Calculated properties

According to r²SCAN, orthorhombic Fe₄Co₂BP₂ (space group Amm2, #38) has a density of 7.43 g/cm^3, an energy above the convex hull of competing phases of 67 meV/atom, an energy of cohesion of 4.87 eV/atom and a density of states at the Fermi level of 0.40 per eV per atom.
At the HSE level, ScSn2TaO6 (space group R3m) shows a computed band gap Eg of 3.6 eV.
At the r²SCAN level, tetragonal barium oxide (BaO) (space group P4/nmm, #129) shows a volume per atom of 20 A^3/atom.
Experiment gives Ca2CrSbO6 (P21/c) a saturation moment per atom of 0.235 μB (polycrystal, 2 K, magnetization). At the r2SCAN+U level, Ca2CrSbO6 (space group P-31c) shows a net magnetic moment μ of 0.0 μ_B/atom.
At the GGA-PBE level, tetragonal CoCu₂Be₂ (space group I4/mmm, #139) shows a formation enthalpy of -0.2 eV/atom.
According to r²SCAN, perovskite calcium hafnium sulfide has a bulk elastic modulus of 78 GPa.
At the r2SCAN+U level, tetragonal NiTc₂O₆ (space group P4₂/mnm, #136) shows a formation enthalpy of -1.6 eV/atom.
According to r2SCAN+D4, triclinic (PHClF)(PCl₂F) (space group P1, #1) has a net magnetic moment μ of 0.0 μ_B/atom.
At the r2SCAN+rVV10 level, cubic barium nickel tungstate (Ba₂NiWO₆) (space group Fm-3m, #225) shows a density of 7.84 g/cm^3, an energy above the convex hull of competing phases of -40 meV/atom and an energy of cohesion of 6.18 eV/atom.
At the HSE level, rhombohedral CoFe₃O₆ (space group R3, #146) shows a computed minimum direct band gap of 3.09 eV, a density of 5.56 g/cm^3 and an energy above the convex hull of competing phases of 56 meV/atom.
According to the Hubbard-I limit (on PBEsol, with multiplets scaled to measurement), cubic erbium bismuthide (ErBi) (space group Fm-3m, #225) has a valence state of the f-block ion (Hubbard-I limit) of 3 and an energy to transfer an electron from the valence band to the f shell (Hubbard-I) of 2.7 eV.
According to r2SCAN+rVV10, monoclinic Lu₃InSe₆ (space group P2₁/m, #11) has a net magnetic moment μ of 0.0 μ_B/atom.